| crystal | symmetry | functional | result | measured |
|---|---|---|---|---|
| monoclinic Bi2MoO6 | P2_1/c | PBE | a 17.524 Å; b-axis length 22.873 Å; length of lattice vector c 5.668 Å; angle β between lattice vectors a and c 90.55 degrees | - |
| rhombohedral cesium trichlorogermanate | - | SCAN | a 7.623 Å; length of lattice vector c 9.414 Å | - |
| PdTe2 | P-3m1 | MS2 | a 4.038 Å; length of lattice vector c 5.045 Å | a = 4.037, c = 5.132 Å (merenskyite) |
| villiaumite (sodium fluoride) | - | revPBE | a 4.802 Å | a = 4.62 Å (298 K, x-ray diffraction) |
| Na2Ti2As2O | I4/mmm | RPBE | a 4.115 Å; length of lattice vector c 15.618 Å | a = 4.07, c = 15.288 Å (anti-K2NiF4 type) |
| Li2ZnSnSe4 | Pc | HSE06 | a 6.741 Å; b-axis length 7.082 Å; length of lattice vector c 10.751 Å; angle β between lattice vectors a and c 128.80 degrees | a = 6.685, b = 7.03 Å (single crystal, 296 K, single-crystal X-ray diffraction, on the paper's own axes) |
| hexagonal NbMn2 | P6_3/mmc | MS2 | a 4.832 Å; length of lattice vector c 7.998 Å | a = 4.87, c = 7.96 Å (MgZn2 type (C14)) |
| trigonal EuZn2P2 | P-3m1 | r2SCAN+D3 | a 4.033 Å; length of lattice vector c 6.833 Å | a = 4.078, c = 6.983 Å (15 K, powder XRD) |